rutile-type ZrO2 [P42/mnm], on the lattice of SnO2 / DFT (PBE) / computed direct band gap 3.671 eV [expt.: unstrained ZrO2 (monoclinic, P21/c): smallest direct gap 5.3 eV (electron energy loss spectroscopy)]
Hf2 S3 Se1, two-dimensional (2D) nanosheet / r2SCAN meta-GGA / computed direct band gap 1.391 eV
S3 Sb2, two-dimensional (2D) nanosheet / PBE0@PBE / electron affinity (EA) 4.73 eV
Ge2 Sb1 Sc1 Se5 [P3m1], biaxially strained by -1.5% in the (0001) plane / r2SCANh / computed bandgap 0.90 eV
CaHgGeSb2 [P-6m2], -2.4% biaxial strain in the (0001) plane, other dimensions held / DFT (PBEsol) / density of states within about 0.2 eV of the Fermi energy 0.555 states/eV per atom
Si4 Ta1 Ti2 Zr1 [Pmmm] / r2SCAN meta-GGA / D_calc 6.357 g/cc / mean NN distance 2.618 angstrom / lattice constant a 3.655 angstrom / b-axis length 4.513 angstrom / lattice parameter c 7.605 angstrom / mean distance between the zirconium site and the 12 closest atoms 2.856 angstrom
Hf1 Se2, two-dimensional (2D) nanosheet, biaxial in-plane strain ε = +0.5% / revPBE / computed direct band gap 1.262 eV
Al10 Cu1 Ta1 [R-3], uniaxial strain ε = +2% along [0001] / PET-OMat-S (machine-learned potential) / cell volume per atom 16.2 A^3/atom